Simulation summary

According to r²SCAN, MgCdZn2O4 (space group P3m1) (-3% uniaxial strain along [1-100]) has a calculated min. direct gap of 0.811 eV.

In the lab, GeO2 (hexagonal, P3121) shows a formation enthalpy of -551 kJ/mol (298 K). At the MACE-MPA-0+D3(BJ) (machine-learned potential) level, GeO2 (space group Ima2, no. 46) shows a formation energy of -1.78 eV/atom.

At the PBE0 level, TlAlTi2S6 (space group Pmm2, no. 25) shows a calculated band gap of 2.55 eV.

Experimentally, TiC (Fm-3m) has a bulk modulus of 240 GPa. At the DFT-LDA level, zinc-blende TiC (space group F-43m) shows an incompressibility of 181 GPa.

At the rev-vdW-DF2 level, B2NAs (space group P-6m2, no. 187) shows a formation energy of 0.68 eV/atom.

When unstrained YCrO3 (orthorhombic perovskite, Pnma) is measured, the ordered moment is 2.45 μB (for Cr, 12 K, neutron powder diffraction). According to GGA-PBEsol, orthorhombic YCrO3 (+2% biaxial strain in (100), no Poisson relaxation) (remark: not the ground state) has a largest on-site spin moment of 3.014 μB.

According to GGA-PBEsol, rhombohedral LiNbO3 (space group R3c, no. 161) (uniaxial [1-100] strain of -1%) has a hole effective mass (harmonic mean over directions) of 1.829 m0, an energy difference ΔE with respect to the unstrained lattice of 0.584 meV/atom and an axial stress under uniaxial loading (tensile positive) of -1.725 GPa.

At the LDA (VWN) level, purple plague (AuAl2) (uniaxial [111] strain of +1%) shows a mean density of states in a window of roughly ±0.2 eV centred on EF of 0.307 states/eV per atom and an average Fermi velocity of 10.83 10⁵ m/s.

Measurements on CsO (Immm) find a volume of 26.11 Å³/atom (diffraction). At the DFT-LDA level, CsO (space group Immm, no. 71) shows a cell volume per atom of 24.1 Å³ per atom.

According to PBE+D4, Cd4SiS6 (space group Cc, no. 9) has an electron effective mass of 0.19 m0.

According to GGA-PBEsol, In2NSb (space group R3m, no. 160) has a cell volume per atom of 21.9 Å³ per atom.

When unstrained BN (hexagonal, P63/mmc) is measured, the band gap is 6.4 eV (approximate). According to r2SCAN+rVV10, h-BN (uniaxial ε_[1-100] = +3%, ε⊥ = 0) has a calculated band gap of 3.94 eV.

At the PBE+U level, Sr2Eu2Pd7Sn9 (space group P-4m2, no. 115) shows a formation energy of -0.66 eV/atom.

According to rSCAN, Hf3ZrNb2N6 (space group P3m1, no. 156) (biaxial ε∥ = -3%, (0001) plane) has a mean density of states in a window of roughly ±0.4 eV centred on EF of 0.311 states/eV per atom.

According to GGA-PBEsol, C (space group Fd-3m, no. 227) (+2% biaxial strain in (001), no Poisson relaxation) has an energy difference ΔE with respect to the unstrained lattice of 16.01 meV/atom and an average in-plane stress (tensile positive) of 22.33 GPa.

According to GGA-PBEsol, Sc3AlC (space group Pm-3m, no. 221) (fixed Ti3AlC cell) (remark: without LO-TO splitting) has a maximum zone-center phonon frequency (no LO-TO splitting) of 598 1/cm.

According to optB88-vdW, Te3MoO12 (space group R-3, no. 148) (+1% biaxial strain in (0001), no Poisson relaxation) has an energy difference ΔE with respect to the unstrained lattice of 1.659 meV/atom and an average in-plane stress (tensile positive) of 2.023 GPa.

In the lab, unstrained Ga2O3 (corundum, R-3c) shows a smallest direct gap of 5.32 eV. According to HSE06@PBE, alpha-Ga2O3 (space group R-3c, no. 167) (uniaxial [11-20] strain of -1.2%) has a calculated min. direct gap of 4.627 eV.

At the GGA-PBEsol level, ZrTiO4 (space group Cmmm, no. 65) shows a hole effective mass (harmonic mean over directions) of 1.994 m0.

According to r²SCAN, CsCl-type MgAg (biaxial ε∥ = +1.5%, (111) plane) has a mean density of states in a window of roughly ±0.2 eV centred on EF of 0.279 states/eV per atom, an average Fermi velocity of 13.31 10⁵ m/s, an energy difference ΔE with respect to the unstrained lattice of 4.323 meV/atom and an average in-plane stress (tensile positive) of 2.481 GPa.

According to r2SCAN+rVV10, TiNbN2 (space group P-6m2) has a mean density of states in a window of roughly ±0.2 eV centred on EF of 0.467 states/eV per atom and an average Fermi velocity of 3.590 10⁵ m/s.

According to revTPSS, InGaAlP3 (space group P3m1) has an electron effective mass of 0.12 m0.

At the rev-vdW-DF2 level, Zn3GeO4 (space group R3m, no. 160) (+1.5% biaxial strain in (0001), no Poisson relaxation) (remark: doubtful: the gap is so narrow that the bands may be crossed or inverted) shows a calculated band gap of 0.05 eV.

At the GGA-PBE level, ZrCrS2 (space group Pmm2, no. 25) (remark: not the ground state) shows a cell volume per atom of 16.1 Å³ per atom.